Sc2Ti2Sn2O(100) slab (I4/mmm), 4.1-Å-thick slab
functional: HSE06
remark: doubtful: it includes the strain energy of another functional's geometry
surface energy: 1.34 J/m2

Ti4SiBi2, thin film exposing the (101) face, ~9 Å thick, indexed on the ordered crystal's axes, outermost Ti replaced by Hf
functional: HSEsol
computed band gap: 0.00 eV

Zn6S5Te (C2), (100) surface, 11.6 Å film
functional: r²SCAN+D3(BJ)-ATM
surface energy: 0.65 J/m2

ScIrO4 (P21/c)
functional: WC
density of states within about 0.4 eV of the Fermi level: 0.583 states/eV per atom

Sc4RuCu2Ga (R-3m), (10-10) surface, 3.9 Å film
functional: HSE06
density of states within about 0.2 eV of the Fermi level: 0.536 states/eV per atom

YPdBi2 (P4/nmm), (100) surface, 9.2 Å film
functional: PBEsol
work function: 3.87 eV

TaPt2 (Pnma)
functional: SevenNet-0 (machine-learned potential)
shear modulus (Hill average): 30.83 GPa
Young's modulus (Hill average): 88.56 GPa
Poisson's ratio (Hill average): 0.436
longitudinal speed of sound in a polycrystal: 3.742 km/s
transverse speed of sound in a polycrystal: 1.260 km/s
elastic Debye temperature: 168.4 K

RhPdNiAl (F-43m)
functional: r²SCAN+rVV10
density of states within about 0.4 eV of the Fermi level: 0.816 states/eV per atom
spin polarisation near the Fermi level: -69.12 %
largest spin moment on one atom: 0.852 μB

Bi2Sb4S4Te5 (Cm), sheet, 1 layer
functional: rVV10
formation energy: -0.18 eV/atom

Mg2NiCu (Fm-3m), (110) surface, 6.5 Å film
functional: PBEsol
density of states within about 0.2 eV of the Fermi level: 0.501 states/eV per atom

Pt4GaSn (P4/mmm)
functional: MACE-MPA-0 (machine-learned potential)
remark: without LO-TO splitting
highest zone-center phonon frequency: 219 cm-1

MnAsSe4 (C2/m), sheet, 1 layer
functional: r²SCAN+rVV10
net magnetic moment: 0.40 μB/atom

CaY2O2 (I4/mmm), (101) surface, 11.3 Å film
functional: r²SCAN
surface energy: 0.82 J/m2

wurtzite-stannite Cu2ZnGeS4 (Pmn21), Co_Cu, 12.5% Co doping
functional: HSE06
lattice constant a: 7.453 Å
lattice constant b: 6.555 Å
lattice constant c: 6.206 Å
mean distance from the doped site to its 4 nearest neighbours: 2.320 Å
change in volume per atom: 0.093 %

GeS2 (I-42d)
functional: LDA
computed widest gap near the Fermi level: 2.560 eV
computed gap between filled and empty levels: 2.560 eV
observed: GeS2 (amorphous): optical gap 3.07 eV (298 K, Tauc gap)

RuPt2Au(11-20) slab (R-3m), 5.5-Å-thick slab
functional: r²SCAN
density of states within about 0.2 eV of the Fermi level: 1.122 states/eV per atom

ordered In0.625Ga0.375S (Cm)
functional: r²SCAN+D3(BJ)
computed band gap: 1.26 eV

Mg4IrPtSn2 (P-6m2), Ni_Ir, site fraction 1/4
functional: PBEsol
remark: doubtful
substitution energy: 0.77 eV

In5GaAs2Sb4(100) slab (C2), 6.7-Å-thick slab
functional: LDA
remark: doubtful: it includes the strain energy of another functional's geometry
surface energy: 0.62 J/m2

CuSn2Sb3 (Cc), Ge substituting for Sn (site 2 of 2), 1 in 12
functional: HSE06
density of states within about 0.4 eV of the Fermi level: 0.056 states/eV per atom

Sc5Co2Au (Fmmm), neutral Co_Au, 32-atom host supercell, chemical potentials taken from the elemental phases
functional: PET-OMat-S (machine-learned potential)
formation energy: 1.40 eV

wurtzite-derived Mg2PN3, Ga_P, site fraction 1/6
functional: LDA
remark: doubtful: the moment doesn't fit the electron count, so bands are partly filled on this k-mesh
computed widest gap near the Fermi level: 3.338 eV
computed gap between filled and empty levels: 0.000 eV
observed: undoped Mg2PN3 (Cmc21): band gap 5.3 eV (powder, N K-edge X-ray emission and absorption spectroscopy)

SiTe (Cmc21), 2D sheet, thickness 1 layer
functional: SCAN+rVV10
cleavage energy: 0.28 J/m2

LaAuZn2Si(100) slab (Imm2), 12.7-Å-thick slab
functional: BEEF-vdW
work function: 3.99 eV

CsBiSTe (R3m), neutral Va_S, 28-atom host supercell, chemical potentials taken from the elemental phases
functional: BLYP+D3
remark: doubtful: it includes the strain energy of another functional's geometry
formation energy: 3.04 eV

LaPtPdIn (P-6m2)
functional: optB88-vdW
computed band gap: 0.00 eV

Pt2In3 (P-3m1), Hf_In (6-fold site), site fraction 1/18
functional: PBEsol
substitution energy: -0.77 eV

KTaO3(11-20) slab (R-3), 10.9-Å-thick slab
functional: HSE06
electron affinity: 1.41 eV

Ba5Mg (C2/m), (100) surface, 13.6 Å film
functional: r²SCAN
density of states within about 0.2 eV of the Fermi level: 1.614 states/eV per atom

MgCd2SeTe2 (P1), Sb substituting for Se (next to 2 Cd and 2 Mg), 1 in 6
functional: r²SCAN
substitution energy: 2.55 eV

D022 TaNi3 (I4/mmm)
functional: PBEsol
formation energy: -0.39 eV/atom

Ru3CoNi2Al6 (Amm2), Au substituting for Ru (next to 8 Al, 2 Co, 1 Ni and 3 Ru), 1 in 6
functional: r²SCAN
lattice constant a: 2.960 Å
lattice constant b: 5.969 Å
lattice constant c: 17.20 Å
mean distance from the doped site to its 14 nearest neighbours: 2.767 Å
change in volume per atom: 1.344 %